First-principles data

smithsonite (zinc carbonate) (space group R-3c); r2SCAN; formation energy -1.57 eV per atom [expt.: formation enthalpy = -194.2 kcal/mol (precipitated)]
Cu2CdSiSe3S (space group Pmn2_1); r2SCAN+rVV10; formation energy -0.51 eV per atom
Bi2ZnO4 (space group P4/ncc); r2SCAN; formation energy -1.32 eV per atom
LaPt8 (space group I4/mmm); r2SCAN; formation energy -0.30 eV per atom
Ti2NiAl3 (space group P4/mmm); r2SCAN; formation energy -0.54 eV per atom
Mg7In8MoF40 (space group P-1); r2SCAN0; formation energy -3.20 eV per atom
Mg3In2Cl8 (space group C2/m); r2SCAN+rVV10; formation energy -1.82 eV per atom
Ti5Si4 (space group Pnma); r2SCAN; formation energy -0.81 eV per atom [expt.: Ti5Si4 (P41212): formation enthalpy = -707 kJ/mol, or -0.814 eV/atom (direct reaction calorimetry)]
Sc22Ge20C (space group I4mm), nonmagnetic calculation; r2SCAN; formation energy -0.87 eV per atom
normal spinel Mg2SnO4 (space group Fd-3m); HSE06; formation energy -2.30 eV per atom
Ba2Ni2Rh (space group R-3m); r2SCAN; formation energy -0.12 eV per atom
LuBi3O6 (space group R-3); r2SCAN; formation energy -1.86 eV per atom